When SrPdNiZn₅ (space group Imm2) is calculated with DFT (PBEsol), the DOS near EF (about ±0.2 eV) is 0.454 states/eV per atom.
When TaWMo₂C₄ (space group P3m1) (P = 1.5 GPa) is calculated with DFT (r2SCAN), the volume per atom is 11 Å³ per atom.
We ran hybrid DFT (HSE06) on BaPb₅ (space group P6/mmm) and found that its formation energy from the elements is -0.3 eV atom⁻¹.
When Ag₂MgGeS₂Se₂ (space group Fmm2) is calculated with DFT (PBEsol), the effective mass of electrons is 0.09 m0.
When Al₃Cu₃SeS₅ (space group P31m) (at the lattice parameters of Sc₃Cu₃SeS₅) is calculated with DFT (r2SCAN), the effective mass of electrons is 0.36 m0.
When CaCu₂Al (space group R-3m) (at the lattice parameters of BaCu₂Al) is calculated with DFT (PBEsol), the DOS near EF (about ±0.2 eV) is 0.478 states/eV per atom, the mean Fermi velocity ⟨vF⟩ is 7.157 10⁵ m/s, the Hill shear modulus is 18.45 GPa, the Hill-averaged Young's modulus is 45.99 GPa, the elastic tensor component C11 is 118.9 GPa and the elastic tensor component C12 is 32.72 GPa.
When Pb₂ZrSnO₆ (space group Pmm2) is calculated with r²SCAN+rVV10 (remark: doubtful), the directional harmonic mean hole mass ⟨1/mh*⟩⁻¹ is 0.989 m0.
We ran DFT (PBEsol) on CaF₂ (space group Fm-3m) (-1% axial strain in the [111] direction) and found that its volume per atom is 13 Å³ per atom. Experiment gives unstrained CaF2 (Fm-3m) a volume of 13.59 Å³/atom (298 K, diffraction).
When HgTe (space group P63/mmc) (at 0.5 GPa) is calculated with DFT (PBEsol), the DOS near EF (about ±0.2 eV) is 0.520 states/eV per atom.
We ran PET-OMat-S (machine-learned potential) on Fe2Co5Ni2Si (space group P4/mmm) and found that its elastic tensor component C44 is 108.2 GPa, its νH is 0.323, its longitudinal sound velocity vl (polycrystalline) is 5.909 km/s, its S-wave velocity of the polycrystalline material is 3.021 km/s and its θD^el is 453.3 K.
We ran DFT (r2SCAN) on AuCu₃ (space group Pmm2) and found that its bulk modulus K is 157 GPa. As measured, AuCu3 (Pm-3m) has a bulk modulus of 152 GPa.
We ran GW (G₀W₀@r²SCAN) on Ga₃Al₃Sb₂PAs₃ (space group Cm) (-3% axial strain in the [100] direction) and found that its calculated bandgap is 1.2 eV.